DFT results

crystal; space group; system; theory; calculated energy gap [eV]; experiment
W2Co2CuAl3; Pmmm, #47; at a pressure of 12 GPa; DFT (PBEsol); 0.0; -
NiBr2; P-3m1; at 3 GPa; HSE06 hybrid DFT; 3.1; NiBr2 (R-3m) at ambient pressure: band gap = 3.5 eV (single crystal, 100 K, photoconductivity)
Pb3SnRu2O9; P4/mmm; -2% biaxial strain in the (100) plane; DFT (PBEsol); 0.0; -
ZrW5N6; P-31m, #162; -0.5% [1-100] uniaxial strain; PW91; 0.0; -
ordered Ge0.5Si0.5SSe; C2, #5; +1% [001] uniaxial strain, lateral dimensions fixed; HSE06@PBE; 2.5; -
AlAs; -; -; GW (G0W0 from PBE); 2.1; band gap = 2.16 eV (cubic, indirect)
RbAgO; I4/mmm, #139; I-4m2 before relaxation; r2SCAN meta-GGA; 1.8; -
WVS2Te2; P3m1, #156; biaxial ε_∥ = +4.5%, (0001) plane; DFT-LDA; 0.0; -
rocksalt LaN; Fm-3m, #225; -; r2SCAN meta-GGA; 0.2; -
calcite-type GaBO3; -; biaxial ε_∥ = -1.5%, (0001) plane; PBE0@PBE; 6.6; -
SrPbZr2O6; P4/mmm; -; r2SCAN meta-GGA; 3.4; -
BiSbTe3; P2/m, #10; +3% [010] uniaxial strain, lateral dimensions fixed; HSEsol; 0.4; -